Simulation summary

At the GGA-PBEsol level, orthorhombic ordered Cd$_{0.5}$Hg$_{0.5}$S (Pmn2$_{1}$, #31) shows an atomic volume of 25 Å³/atom. At the PET-OMat-S (machine-learned potential) level, tetragonal Co1 Cr1 Mn1 Rh1 (P4/mmm, #123) (2 + 2 superlattice) shows an atomic volume of 13 Å³/atom. At the r²SCAN level, α-cesium lead tribromide shows an atomic volume of 42 Å³/atom. In experiments on it, the volume is 40.45 Å³/atom (diffraction). At the LAK level, TaNbCN (Pm) shows an atomic volume of 11 Å³/atom.